Formula  Space group  Case  Functional  Remark  Result  expt.
Al5 As8 Bi2 Ga1 In4  C2  -  DFT-HSE06  -  calculated band-gap energy 0.71 eV  -
potassium hexafluoronickelate(IV)  Fm-3m  -  DFT (LDA)  doubtful: it includes the strain energy of another functional's geometry  ΔHf -2.38 eV atom⁻¹  formation enthalpy -1963 kJ/mol, or -2.261 eV per atom (at 298 K, by solution calorimetry)
La2SeF2Cl2  R-3m  sheet, 2 layers  vdW-DF2  -  conduction band minimum below the vacuum level 4.49 eV  -
(11-20)-oriented As2 Cs1 K1 Zn2 surface  P-3m1  8.4 Å thick layer  HSE12  -  conduction band minimum below the vacuum level 2.01 eV  -
Mg2Sc2MnS6  -  (110) film, about 10 Å thick (on the ordered crystal's own axes)  BLYP  -  E_vac − E_VBM 4.43 eV  -
BaLa3Ag4  P4/mmm  neutral Ag vacancy, 32-atom cell  WC  -  density of electronic states g(E) within roughly 0.4 eV on either side of the Fermi level 1.080 states/eV per atom  -
Al6 C3 N2  R-3m  F substituting for C (6-fold site), substituted fraction x = 1/12  mBEEF  doubtful: it includes the strain energy of another functional's geometry  substitutional energy 0.01 eV  -
(100)-oriented Ru1 Ta4 surface  I4/m  10.8 Å thick layer  DFT-r2SCAN  -  calculated band-gap energy 0.00 eV  -
Al2 Co1 Fe1  P4/mmm  -  DFT-PBEsol  -  density of electronic states g(E) within roughly 0.4 eV on either side of the Fermi level 0.773 states/eV per atom; spin polarisation of the electronic states near the Fermi level -34.58 %; highest spin magnetic moment among all atomic sites 0.524 μB  -
Al4 Ni1 Zn1  I4₁/amd  -  DFT-r2SCAN  -  cell length a 5.800 Å; c 11.41 Å; crystal density 4.013 g/cm^3; mean distance to the closest neighbouring atom 2.459 Å; closest atom–atom distance 2.439 Å  -
Al1 Ge1 P1  P3m1  Pb substituting for Ge (next to 1 Al and 3 Ge), substituted fraction x = 1/8  DD-r²SCANH  -  calculated widest DOS gap near the Fermi level EF 0.772 eV; calculated HOMO-LUMO energy gap ΔEHL 0.772 eV  -
(010)-oriented Al2 As1 Ga1 Sb2 surface  Cm  6.4 Å thick layer  rSCAN  -  E_vac − E_VBM 5.22 eV  -
C3 Hf2 Ta2  P-1  neutral interstitial Hf, 35-site supercell  DFT-r2SCAN  -  density of electronic states g(E) within roughly 0.4 eV on either side of the Fermi level 0.300 states/eV per atom  -
Nb1 Ta3 W8  P3m1  -  SCAN  -  density of electronic states g(E) within roughly 0.4 eV on either side of the Fermi level 0.473 states/eV per atom  -
chromium antimony triselenide  Pnma  Hg substituting for Sb, substituted fraction x = 1/8  rev-vdW-DF2  doubtful: it includes the strain energy of another functional's geometry  substitutional energy 1.11 eV  -
Ba1 In1 O1 Sr2  P4/mmm  -  DFT-r2SCAN  -  density of electronic states g(E) within roughly 0.4 eV on either side of the Fermi level 0.645 states/eV per atom  -
(001)-oriented Mg1 S2 surface  Pa-3  15.2 Å thick layer  DFT-HSE06  -  E_vac − E_VBM 6.20 eV  -
Mo2 S8 Ta1 Zr1  P-6m2  As substituting for S (site 1 of 4), substituted fraction x = 1/32  MS0  doubtful: it includes the strain energy of another functional's geometry  substitutional energy 2.51 eV  -
Cd2 Hg1 S1 Se2  I-4m2  -  PET-MAD-S 1.6 (machine-learned potential)  without LO-TO splitting  highest optical phonon frequency at Γ 248 cm-1  -
In1 Se3 Y1  P2₁/m  -  DFT-r2SCAN  -  cell volume per atom 31.0 Å3/atom  -
Al2 Ga1 P3  P3m1  neutral vacant P site (next to 4 Al), 24-site supercell  DFT-r2SCAN  -  mean outward NN displacement Δr around the defect -0.154 Å; max. displacement of host atoms 0.334 Å  -
IrAl3  P42/mnm  (100) surface, 16.3 Å film  DFT-r2SCAN  -  surface energy σ 1.99 J/m²  -
(11-20)-oriented Co4 Fe1 Ni3 surface  R3m  4.9 Å thick layer  DFT-r2SCAN  -  density of electronic states g(E) within roughly 0.2 eV on either side of the Fermi level 0.894 states/eV per atom; spin polarisation of the electronic states near the Fermi level -58.70 %; highest spin magnetic moment among all atomic sites 3.263 μB  -
Ga2 Ir1 Sr2  C2/m  -  DFT-HSE06  -  density of electronic states g(E) within roughly 0.2 eV on either side of the Fermi level 0.495 states/eV per atom  -